At the RPBE level, a sheet of FeOCl-type TiNBr (2 layers) shows a conduction band minimum below the vacuum level of 5.4 eV.
According to r²SCAN, a Sn₂GeSi(112̄0) slab in R3m (8.5 Å film, hydrogen-capped) has a conduction band minimum below the vacuum level of 3.7 eV.
According to r²SCAN, an AlGaPSb(112̄0) slab in R3m (8.3 Å film) has a conduction band minimum below the vacuum level of 4.0 eV.
According to LDA, the (10-10) surface of wurtzite CdTe in P63mc (4.0 Å film) has a conduction band minimum below the vacuum level of 4.1 eV. In experiments on CdTe (F-43m), the electron affinity is 4.28 eV (p-type).
At the GGA-PBE level, a sheet of Bi₂Sb₂SeTe₅ (remark: doubtful) shows a conduction band minimum below the vacuum level of 4.1 eV.
According to revPBE+D3(BJ), a sheet of Bi2Te3 in R-3m (1 layer) has a conduction band minimum below the vacuum level of 3.9 eV. Experiment gives Bi2Te3 (R-3m) an electron affinity of 5.2 eV.
According to HSE06+D3(BJ), a sheet of InSe in R3m (3 layers) has a conduction band minimum below the vacuum level of 4.4 eV. As measured, InSe (layered, R3m) has an electron affinity of 4.45 eV (few layers).
According to GGA-PBEsol, a (110) slab of hafnon (HfSiO₄) (4.7 Å film) has a conduction band minimum below the vacuum level of 3.9 eV.
According to HSE, the point defect Te_Br in a sheet of AuBr (12.5% Te) (remark: doubtful) has a conduction band minimum below the vacuum level of 5.4 eV.
At the GGA-PBE level, the (001) surface of Sr2HfZrO6 in P21/c (5.9 Å film) shows a conduction band minimum below the vacuum level of 1.8 eV.
According to GGA-PBE, a sheet of Ga₂TeSe (remark: doubtful) has a conduction band minimum below the vacuum level of 4.0 eV.
At the PBE+D3(BJ) level, a sheet of Sn₂S₃Se in Cm (2 layers) (remark: doubtful) shows a conduction band minimum below the vacuum level of 5.1 eV.
At the optB88-vdW level, a sheet of beta-GaS (4 layers) shows a conduction band minimum below the vacuum level of 4.0 eV.
According to LDA, a Nb₂AsP(010) slab in Imm2 (3.4 Å film) has a conduction band minimum below the vacuum level of 5.1 eV.
According to PBE0@PBE, a (110) slab of cubic diamond (C) (8.8 Å film, hydrogen-capped) has a conduction band minimum below the vacuum level of 0.5 eV.
According to GGA-PBE, a BaGeF₆(112̄0) slab in R3̄m (11.2 Å film) has a conduction band minimum below the vacuum level of 3.5 eV.
At the GGA-PBEsol level, a (11-20) film of PbCaTe₂ (about 9 Å thick ({110} on the underlying cubic axes), with Se for the outermost Te) shows a conduction band minimum below the vacuum level of 3.1 eV.
At the HSE level, a rock-salt BaS(110) slab (9.1 Å film) shows a conduction band minimum below the vacuum level of 1.4 eV. When BaS (cubic, Fm-3m) is measured, the electron affinity is 0.84 eV (800 K).
According to GGA-PBEsol, a sheet of beta-ZrNCl (1 layer) has a conduction band minimum below the vacuum level of 4.8 eV.
At the LDA level, a vacancy-ordered double perovskite SnCs₂Cl₆(111) slab (18.6 Å film) shows a conduction band minimum below the vacuum level of 4.7 eV.
According to GGA-PBEsol, a sheet of Pd₃SeS₅ (remark: doubtful) has a conduction band minimum below the vacuum level of 5.1 eV.
According to PBE+D3(BJ), a CuLuNI(112̄0) slab in P3m1 (3.7 Å film) has a conduction band minimum below the vacuum level of 2.1 eV.
According to r²SCAN+D4, the (11-20) surface of CdZnSe2 in P3m1 (6.1 Å film) has a conduction band minimum below the vacuum level of 3.6 eV.
According to LDA, an antifluorite K₂S(111) slab (17.0 Å film) has a conduction band minimum below the vacuum level of 1.4 eV.
At the PBE+D3 level, a sheet of LiBiCl4 in C2/m (2 layers) shows a conduction band minimum below the vacuum level of 4.6 eV.
According to GGA-PBE, a sheet of In₂TeS has a conduction band minimum below the vacuum level of 4.4 eV.
At the PBEsol+D3 level, the (100) surface of Mg5Se2Te3 in C2/m (13.7 Å film) shows a conduction band minimum below the vacuum level of 4.0 eV.
According to LDA, the (0001) surface of α-quartz GeO2 in P3121 (11.2 Å film) has a conduction band minimum below the vacuum level of 5.5 eV.
At the GGA-PBEsol level, a Hf₂SrBaO₆(100) slab in I4̄2m (11.6 Å film) shows a conduction band minimum below the vacuum level of 2.2 eV.
According to GGA-PBE, a Zn₂STe(112̄0) slab in R3m (4.0 Å film) has a conduction band minimum below the vacuum level of 2.7 eV.
At the rev-vdW-DF2 level, a sheet of SnPbS₂ in P2₁/m (1 layer) (remark: doubtful) shows a conduction band minimum below the vacuum level of 3.5 eV.
At the HSE06@PBE level, a sheet of 1T-HfS₂ in P3̄m1 (3 layers) shows a conduction band minimum below the vacuum level of 4.8 eV.